Calculated properties

formula  symmetry  system  observed  functional  remark  result
intermetallic Ti4RhPd  P4/mmm  V_Ti (q = 0) center (next to 1 Pd, 4 Rh and 9 Ti), 54-atom cell  -  mBEEF  -  density of electronic states g(E) within roughly 0.4 eV on either side of the Fermi level 0.770 states/eV per atom
strontium silver bismuth antimonide Sr2Ag4BiSb3  P-4m2  Ge_Sb center (4-fold site), 1 in 12  -  r²SCAN+SOC  -  density of electronic states g(E) within roughly 0.4 eV on either side of the Fermi level 0.236 states/eV per atom
intermetallic La3In3Ga  P-1  N_i (q = 0) center, 28-atom cell  -  r²SCAN+rVV10  -  density of electronic states g(E) within roughly 0.4 eV on either side of the Fermi level 0.711 states/eV per atom
CoNi2CuAl4  R-3m  -  -  r²SCAN-L  -  density of electronic states g(E) within roughly 0.4 eV on either side of the Fermi level 0.383 states/eV per atom
intermetallic RuPtAl2  P4/mmm  -  -  HSE06  -  density of electronic states g(E) within roughly 0.4 eV on either side of the Fermi level 0.119 states/eV per atom
intermetallic Ir3Co  Pmmm  Co_Ir (q = 0) center (next to 2 Co and 10 Ir), 32-atom cell  -  r²SCAN  -  density of electronic states g(E) within roughly 0.4 eV on either side of the Fermi level 0.986 states/eV per atom; DOS spin polarization near EF -12.37 %; net spin magnetic moment per cell 18.57 μB; highest spin magnetic moment among all atomic sites 1.994 μB
nickel copper oxide NiCu3O6  Cmmm  Cl_O center (4-fold site), 1 in 18  -  r²SCAN+rVV10  -  density of electronic states g(E) within roughly 0.4 eV on either side of the Fermi level 0.328 states/eV per atom; DOS spin polarization near EF -33.88 %; net spin magnetic moment per cell 9.969 μB; highest spin magnetic moment among all atomic sites 0.930 μB
intermetallic MoIrCo3Ni3  P-4m2  -  -  GGA-PBEsol  -  density of electronic states g(E) within roughly 0.4 eV on either side of the Fermi level 1.347 states/eV per atom; DOS spin polarization near EF -14.24 %; highest spin magnetic moment among all atomic sites 0.874 μB
SnSi5  Cmc21  neutral Si vacancy (site 3 of 5), 36-atom cell  -  OFR2  doubtful: a label or description may not fit the structure that was computed  density of electronic states g(E) within roughly 0.4 eV on either side of the Fermi level 0.198 states/eV per atom
purple plague (Al2Au)  -  Re_Au center, 1 in 16  -  BEEF-vdW  doubtful  density of electronic states g(E) within roughly 0.4 eV on either side of the Fermi level 0.379 states/eV per atom
intermetallic FeCo5Pt6  P4/mmm  -  -  HSE06  doubtful: the cell isn't fully relaxed  density of electronic states g(E) within roughly 0.4 eV on either side of the Fermi level 0.292 states/eV per atom; DOS spin polarization near EF -36.08 %; highest spin magnetic moment among all atomic sites 3.574 μB
barium niobium silver oxide BaNb6AgO9  Pmm2  middle pair  -  r²SCAN+D3(BJ)  -  density of electronic states g(E) within roughly 0.4 eV on either side of the Fermi level 0.261 states/eV per atom; pairwise interaction energy ΔE_int (positive = repulsive) -0.195 eV
yttrium rhodium arsenide YRh2As2  P4/nmm  -  -  HSEsol  -  density of electronic states g(E) within roughly 0.4 eV on either side of the Fermi level 0.415 states/eV per atom
intermetallic Ti3In  Fm-3m  N_i (q = 0) center, 32-atom cell  -  HSE06  -  density of electronic states g(E) within roughly 0.4 eV on either side of the Fermi level 0.530 states/eV per atom; DOS spin polarization near EF -22.12 %; highest spin magnetic moment among all atomic sites 1.701 μB
manganese boride MnB2  P6/mmm  Ga_Mn center, 1 in 8  -  HSE06  not the ground state  density of electronic states g(E) within roughly 0.4 eV on either side of the Fermi level 0.255 states/eV per atom; DOS spin polarization near EF 36.86 %; net spin magnetic moment per cell 22.39 μB; highest spin magnetic moment among all atomic sites 3.413 μB
1T-S2V  P-3m1  W_V center, 1 in 9  -  r²SCAN+D3(BJ)  -  density of electronic states g(E) within roughly 0.4 eV on either side of the Fermi level 0.502 states/eV per atom; DOS spin polarization near EF 40.01 %; net spin magnetic moment per cell 4.446 μB; highest spin magnetic moment among all atomic sites 0.779 μB
scandium rhodium platinum boride ScRh2PtB  P2/m  -  -  HSE06  -  density of electronic states g(E) within roughly 0.4 eV on either side of the Fermi level 0.068 states/eV per atom
Cl10K4OW2  I4/mmm  -  -  LDA  -  density of electronic states g(E) within roughly 0.4 eV on either side of the Fermi level 0.609 states/eV per atom
intermetallic UPtAl  P-62m  -  ordered moment = 1.16 μB (for U, 2 K, polarized neutron diffraction)  rVV10  -  density of electronic states g(E) within roughly 0.4 eV on either side of the Fermi level 1.609 states/eV per atom; DOS spin polarization near EF 61.96 %; highest spin magnetic moment among all atomic sites 1.758 μB
Ta3W3SiGe2  P-6  -  -  AM05  -  density of electronic states g(E) within roughly 0.4 eV on either side of the Fermi level 0.406 states/eV per atom
intermetallic Co6GaAl5  Cmmm  -  -  r²SCAN+rVV10  -  density of electronic states g(E) within roughly 0.4 eV on either side of the Fermi level 0.467 states/eV per atom
intermetallic La2Pt3NiGa4  P-4m2  Ni_Pt (q = 0) center (4-fold site), 30-atom cell  -  r²SCAN  -  density of electronic states g(E) within roughly 0.4 eV on either side of the Fermi level 0.663 states/eV per atom
beryllium silver tin telluride BeAg2SnTe4  I-42m  Cu_Ag center, 1 in 8  -  r²SCAN+SOC  doubtful: the average over energy may be far from the value at the Fermi level itself, and can even change the other way  density of electronic states g(E) within roughly 0.4 eV on either side of the Fermi level 0.175 states/eV per atom
intermetallic Mg2Pd3Sn2  R3m  Mg_Pd (q = 0) center (site 1 of 3), 28-atom cell  -  r²SCAN  -  density of electronic states g(E) within roughly 0.4 eV on either side of the Fermi level 0.366 states/eV per atom